According to DFT-PBEsol, Pt3CoGeSi3 (Pm) (at 5 GPa) has a cell volume per atom of 13.9 Å³ per atom. At the SevenNet-l3i5 (machine-learned potential) level, YLuRu$_6$C$_4$ (P6/mmm, no. 191) (+0.75% biaxial strain in the (0001) plane) shows a cell volume per atom of 12.7 Å³ per atom. According to DFT-PBEsol, Pd$_3$Nb$_2$Se$_8$ (Pbam, no. 55) has a cell volume per atom of 22.2 Å³ per atom. At the DFT-PBEsol level, Ru (-1.2% biaxial strain in the (11-20) plane) shows a cell volume per atom of 13.1 Å³ per atom. Experimentally, unstrained Ru (P63/mmc) has a volume of 13.57 Å³/atom (diffraction).